Calculated properties

Task: estimate the PET-MAD-S 1.6 (machine-learned potential) result for Mg$_{5}$PtRh$_{4}$(110) surface [P4/mmm, #123] (4.4 Å thin film).
Answer: surface energy 1.61 J/m²

Task: estimate the rev-vdW-DF2 result for Rb2PdI6 [Fm-3m].
Answer: volume 39.7 Å³ per atom
In the lab, it shows a volume of 38.87 Å³/atom (diffraction).

Q: What does HSE give for a neutral Bi vacancy in SmBi2O4Br [P4/mmm] (32-atom cell)?
A: The net spin moment of the cell is 17.17 μB and the largest spin moment on one atom is 4.846 μB.

Task: estimate the HSE result for PTeY$_{2}$ [R3m, #160].
Answer: energy of formation -1.77 eV per atom

Task: estimate the r2SCAN+rVV10 result for double perovskite AlCa$_{2}$O$_{6}$Ta.
Answer: energy of formation -3.43 eV per atom

Q: What does GGA-PBEsol give for a neutral vacant Se site (VSe) (next to 1 Mn and 2 Pt) in a sheet of MnPt$_{2}$Se$_{6}$ (27-atom supercell, referenced to the pure elements)?
A: The defect formation energy is 1.75 eV.

Q: What does HSE12 give for Au$_{2}$CsP(110) surface [Cmcm, #63] (8.7 Å thin film)?
A: The calculated band gap is 1.46 eV.

Task: estimate the HSE result for Co$_{9}$Nb$_{2}$Ta(0001) surface [R$\bar{3}$m, #166] (18.5 Å thin film) (remark: doubtful: it includes the strain energy of another functional's geometry).
Answer: surface energy -0.65 J/m²